DFT results

crystal, symmetry, case, method, remark, result, measured
diamond (C), -, "diffusion of interstitial Zn, path: the lowest for long-range travel, charge +2", GGA-PBEsol, the same calculation in r2SCAN missed its lab check, "ΔP_min, lowest principal value of the transition-state elastic dipole tensor less the orientational average of the ground-state one (P > 0 for expansion) -17.7 eV; ΔP2 (ΔP1 ≤ ΔP2 ≤ ΔP3), principal values of the saddle-point elastic dipole minus the orientation-averaged ground-state dipole, positive = expansive 14.4 eV; ΔP_max, largest principal elastic dipole of the transition state after subtracting the orientation-averaged ground-state dipole (positive for dilatation of the crystal) 14.4 eV", -
InGaZnO₄, P2/m, "Sn-vacancy pair (Sn_{Ga}–V_{Ga}), with its cations ordered, in its lowest form at each charge", DD-r2SCAN, not checked against measurements, "relaxation volume in charge state -2 with the Fermi level at the valence band maximum 11.2 Å³; relaxation volume (charge state -2, electron reservoir at the CBM) 3.8 Å³; biaxial strain coefficient of the formation energy ((001) plane, tensile strain positive) in charge state -2, Fermi energy at the valence-band maximum -265 meV/%; rate of change of formation energy with axial tensile strain, stress applied along [100] only, charge -2, electron chemical potential at the valence band maximum -40 meV/%", -
pristine W(110), -, "reaction [C4H9N]H* + HfCl4 → [C4H9N]HfCl3* + HCl at a full inhibitor layer of butylamine (bound by BuNH2 → C4H10N* + ½ H2; 6.1 per nm²), less one molecule per cell,, 1.48 nm² cell", optB88-vdW//r2SCAN+rVV10, "not checked against measurements; from a constrained structure, not a true saddle; the top may be a constrained point on the way into the layer", ETS − E(separated reactants) 1.65 eV, -
ZrCu₂P₂, P3̄m1, r2SCAN structure, r2SCAN + Boltzmann transport with a constant mean free path, "this method missed its lab check; the mean Hall coefficient's sign depends on the scattering that is assumed; the bands' parts of the mean Hall coefficient nearly cancel, so unequal scattering could change even its sign", ordinary Hall coefficient R0 at 295 K in a weak field parallel to a (negative for electron-like carriers) -8.55 ×10⁻¹⁰ m³/C; weak-field ordinary Hall constant at 295 K for a c-axis field (positive if hole-like) 14.5 ×10⁻¹⁰ m³/C; directionally averaged low-field Hall coefficient R0 at T = 295 K -0.880 ×10⁻¹⁰ m³/C, -
"bare α-quartz SiO2(0001), closed by siloxane bridges", -, "etch step (*O)4Si + HF(g) + NH3(g) → (*O)3SiF + *OH + NH3(g) (HF breaking the Si-O back bond, with NH3 as the proton's relay), 1.44 nm² cell", r2SCAN+rVV10, this method missed its lab check on barriers; the products lie above the transition state; the saddle covers only part of the step, activation energy from the adsorbed state 0.11 eV; relative TS energy (separated reactants = 0) -0.87 eV, -
amorphous 3:1:1 indium-gallium-zinc oxide, -, "O atom (bonded to 4 In; 3.97 Å from the defect) at interstitial H (charge -1; as a hydroxyl; nearest metals In at 2.5 Å, Zn at 2.7 Å, In at 2.7 Å, In at 2.8 Å and In at 3.1 Å)", r²SCAN, "such values missed their lab check; a learned potential made the glass; it may ionize in a larger cell; metals trap two of the electrons, and in HSE06 such forms are almost never as stable as charge +1; includes a lasting rearrangement of the glass", C_Q(¹⁷O) 3.35 MHz; asymmetry parameter η of the electric field gradient tensor 0.51, -
"ZnEt2 adsorbed on Si0.5Ge0.5(100)-(2×1), with one H on each dimer atom", -, "coverage 0.82 per nm², reacted: split into ZnC2H5 (on Ge) and C2H5 (on Si), 1 Zn-C bond opened", r2SCAN+rVV10, not checked against measurements; one random arrangement of the alloy; other products may be lower, reactive adsorption energy from the gas (negative if exothermic) -1.01 eV, -
F_O defect in amorphous Ga₂O₃, -, "at an O site originally bonded to Ga at 1.90 Å, Ga at 1.90 Å, Ga at 1.98 Å", r²SCAN, a learned potential made the glass; not checked against measurements; one site in one model, transition level (-/+) below Ec -0.17 eV, -
β-Si₃N₄, -, "H-O pair (Hᵢ–Oᵢ), net spin 1 μB at charge -2 and 0 μB at charge -3, in a metastable form at charge -3", DD-r2SCAN, one charge is never the lowest (negative U); the pair isn't bound at some charges, triple acceptor level (3-/2-) above Ev 6.38 eV; triple acceptor level (3-/2-) below Ec 0.57 eV, -
pristine GaN(101̄0), -, "etch step *Ga + *NH2 + HF(g) → *Ga-F + NH3(g) (HF turning NH2 into NH3; once the site has reacted with 2 HF), 0.99 nm² cell", r2SCAN+rVV10, -, "vacuum-aligned HOMO level of the starting slab -6.72 eV; E_LUMO − E_vac of the slab before reaction -4.68 eV; μ⊥(TS) − μ⊥(initial surface) per cell, positive toward the vacuum -0.08 e Å", -
V6C5, P3112, -, r2SCAN+rVV10//rev-vdW-DF2, not checked against measurements, harmonic formation enthalpy at 298 K -0.702 eV atom⁻¹, -
surface reaction MoO₂(CH₃)Cl_ads → MoO₂Cl_ads + CH₃_ads over Mo(321), -, -, harmonic transition-state theory on r2SCAN+rVV10//rev-vdW-DF2, "the same calculation in rev-vdW-DF2 missed its lab check on barriers; the barrier may be too low, as DFT didn't follow the whole path", "200 °C forward rate constant, log10(k/s⁻¹) 10.1; 300 °C forward rate constant, log10(k/s⁻¹) 10.5; 400 °C forward rate constant, log10(k/s⁻¹) 10.8; common logarithm of the rate constant of the back reaction in s⁻¹ per site, at 300 °C and unit coverages 4.9", -
F on O's site in amorphous In-Ga-Zn oxide (In:Ga:Zn = 5:1:6), -, "at an O site originally bonded to Zn at 1.97 Å, In at 2.05 Å, In at 2.12 Å, Zn at 2.33 Å", r²SCAN, a learned potential made the glass; not checked against measurements; one site in one model; in a larger cell the conduction band may take its electrons; includes a lasting rearrangement of the glass, transition level (-/+) below Ec -1.41 eV, -
Mo₂N, I4₁/amd, "randomly placed C atoms on N sites, 3.1 per 100 lattice sites, or 9% of the N sites", r2SCAN on PBEsol geometries, "the perfect host distorts too; even the perfect host changes shape in PBEsol, so it may not keep this structure", Fermi-level DOS per atom 0.47 states/(eV atom), -
Si, Fd3̄m, "interstitial Au at the intrinsic stacking fault on (111), charge +1, relative to its lowest site in the bulk", HSE06 on r2SCAN geometries (VASP), not checked against measurements, E_site at d = 0.0 Å from the fault center (next to 6 Si) -0.256 eV, -
"isolated Zn atom dissolved in a-SiOC (9% C, no H)", -, "charge +1, Fermi level at mid-gap, mean over cells' lowest sites", r²SCAN, not checked against measurements; the glass is a bond-switching model, dissolution energy relative to bulk Zn 2.08 eV; formation energy with μ_Zn set to the energy of an isolated Zn atom 0.60 eV, -
amorphous In-Ga-Zn oxide (In:Ga:Zn = 2:1:3), -, "Zn atom (bonded to 4 O at 1.92 to 2.07 Å) (the 2nd highest in coupling of 3 such), defect-free, quenched sample 2", LAK on r2SCAN geometries, such values missed their lab check; a learned potential made the glass, ⁶⁷Zn quadrupole coupling constant (C_Q) 20.0 MHz, -
fcc Cu Σ3(112)[11̄0] symmetrical tilt grain boundary with Mn solute, -, one solute atom per 0.63 nm², GGA-PBEsol, the same calculation in r2SCAN missed its lab check, solute segregation energy to the lowest-energy site from a substitutional site in bulk Cu (negative if bound) -0.09 eV, -
ScRu₆P₄, P6̄m2, r2SCAN structure, r2SCAN + Boltzmann transport with a constant mean free path, "this method missed its lab check; a component's sign depends on the scattering that is assumed; the bands' parts of the mean Hall coefficient nearly cancel, so unequal scattering could change even its sign; so anisotropic that a polycrystal's value can lie far from the mean", ordinary Hall coefficient R0 at 295 K in a weak field parallel to a (negative for electron-like carriers) 0.884 ×10⁻¹⁰ m³/C; weak-field ordinary Hall constant at 295 K for a c-axis field (positive if hole-like) -0.451 ×10⁻¹⁰ m³/C; directionally averaged low-field Hall coefficient R0 at T = 295 K 0.439 ×10⁻¹⁰ m³/C, -
vapor-phase abstraction reaction of GaF₃ with hydrogen atoms producing GaF₂ and HF, -, -, ωB97X-D3(BJ), -, Hirshfeld charge of Ga in the first product 0.60 e; length of the newly formed H–F bond in the second product 0.93 Å; MBO(H–F) for the new bond in the second product 0.97, -
"antipolar HfO₂, orthorhombic, SG 61 (Pbca)", -, stress-free, r²SCAN, not checked against measurements, E − E_Pca2_1 -16.0 meV per formula unit, -
intermediate species in the vapor-phase ligand exchange of Ta(CH₃)₃Cl₂ with BH₃ producing TaH(CH₃)₃Cl and BH₂Cl, -, "singlet, with both the old and the new bonds", PBE0-D3(BJ)//ωB97X-D3(BJ), not checked against measurements, relative enthalpy at 298 K (vs. separated reactants) -89.1 kJ mol⁻¹, -
Zr₂Al₃, Fdd2, -, r2SCAN+rVV10//rev-vdW-DF2, -, heat of formation -0.58 eV atom⁻¹, "formation enthalpy = -298 kJ/mol (orthorhombic Al3Zr2 type (oF40), 298 K, solution calorimetry in liquid Al)"
the aqueous cleavage of the Si-Si bond of Si(SiH3)(NH2)(OH)-SiH3 (a cluster model of silicon with nitrogen) by water, -, "3 further explicit waters, in pure water, associative path", PBE0-D3(BJ)/SMD//B3LYP-D4, this method missed its lab check, "overall free-energy barrier ΔG‡ (25 °C, largest climb from the reactants or any earlier minimum) 63.8 kJ mol⁻¹; log10 of the pseudo-first-order Eyring rate constant per bond in s⁻¹ at 25 °C in pure water 1.6", -